Calculated properties

Calculations on KZnAs [P63/mmc] with DFT-PBEsol yield a cell volume per atom of 25.8 Å^3/atom. In experiments on it, the volume is 26.43 Å³/atom (diffraction).
Calculations on Sm-type Li (under +3.38% shear between [11-20] and [0001]) with DFT (r2SCAN) yield a mean nearest-neighbor separation of 3.066 Å, a d_min(Li–first shell) of 3.066 Å and a largest Li–ligand distance in the first coordination shell of 3.153 Å.
Calculations on lanthanum osmium silicide (LaOs2Si2) [I4/mmm] with DFT-PBEsol yield a theoretical density of 10.92 g/cm^3, a mean nearest-neighbor separation of 2.566 Å, a unit-cell edge length a of 4.196 Å, a c lattice constant of 9.942 Å and an Os-site bond length averaged over the 4 nearest neighbours of 2.395 Å. In the lab, it shows a = 4.199 Å.
Calculations on beryllium mercury sulfide (BeHg3S4) [P-43m] with DFT-PBEsol yield a CBM effective mass of 0.08 m0.
Calculations on B3N2As [I-4m2] with AM05 yield a calculated bandgap of 0.69 eV.
Calculations on ZrAl intermetallic [P4/mmm] with LAK yield a density of electronic states g(E) within roughly 0.4 eV on either side of the Fermi level of 0.653 states/eV per atom.
Calculations on MgPdBi intermetallic [F-43m] (cell parameters taken from MgNiBi) with DFT (LDA) yield a calculated bandgap of 0.00 eV.
With PET-OMAD-S (machine-learned potential), we obtain for elpasolite Cs2NaInF6 a K_0 of 37 GPa.
Calculations on rock-salt SrS [Fm-3m] with DFT (LDA) yield a cell volume per atom of 25.9 Å^3/atom. In experiments on SrS (Fm-3m), the volume is 27.27 Å³/atom (diffraction).
Calculations on CuAl2 intermetallic [P-3m1] with DFT (r2SCAN) yield a c-axis resistivity scaling figure of merit (ρ_0λ) of 14.23 10⁻¹⁶ Ω m².
Calculations on TiTaCu2 intermetallic [Pmmm] with PET-OMat-S (machine-learned potential) yield a modulus of rigidity (Hill average) of 39.61 GPa, a VRH Young's modulus of 108.6 GPa, a Poisson's ratio (Hill) of 0.370, a longitudinal sound speed in the polycrystalline material of 4.375 km/s, a polycrystalline shear wave velocity of 1.984 km/s and a Debye temperature Θ_D from the average sound velocity of 272.0 K.
With DFT (LDA), we obtain for indium gallium nitride (In2GaN3) [P-3m1] (remark: doubtful: it includes the strain energy of another functional's geometry) a heat of formation of -0.25 eV/atom.
With PET-OMAD-S (machine-learned potential), we obtain for L12 TiZn3 [Pm-3m] a modulus of rigidity (Hill average) of 49.04 GPa, a VRH Young's modulus of 125.0 GPa, an elastic stiffness coefficient c11 of 126.3 GPa, an elastic stiffness coefficient c12 of 75.54 GPa, an elastic stiffness coefficient c44 of 76.03 GPa and a Poisson's ratio (Hill) of 0.275.
Calculations on calcium oxide (CaO) (P = 8 GPa) with PBE0@PBE yield a calculated bandgap of 6.34 eV. Experimentally, CaO (rock-salt, Fm-3m) at ambient pressure has a band gap of 7.09 eV.
Calculations on HgF2 [Fm-3m] with PET-OMAD-S (machine-learned potential) yield a longitudinal sound speed in the polycrystalline material of 3.493 km/s, a polycrystalline shear wave velocity of 0.864 km/s and a Debye temperature Θ_D from the average sound velocity of 121.4 K.
With PET-OMAD-S (machine-learned potential), we obtain for calcium lead selenide (CaPbSe2) [P4/mmm] a cell volume per atom of 27.1 Å^3/atom.